Computed values

WC gives LaNiSnGe2 (space group I4mm) an electronic DOS in a window of about ±0.2 eV centered on the Fermi energy of 0.275 states/eV per atom.
DFT (r2SCAN) predicts that hexagonal LuIrAl (space group P-62m, No. 189) ((0001) biaxial strain, ε = -2.4%) has a strain perpendicular to the (0001) plane of 3.913 %.
rVV10 predicts that tetragonal pentaerythritol (C5H12O4) (at 4 gigapascals) has a V/N of 6.5 Å3/atom. When C5H12O4 (I-4) at ambient pressure is measured, the volume is 7.49 Å³/atom (15 K, diffraction).
HSE06+D3 gives C20H17ClN2O4 (space group P1) (at 2 GPa) (remark: doubtful) a direction-averaged hole mass m_h (harmonic mean) of 2.855 m0.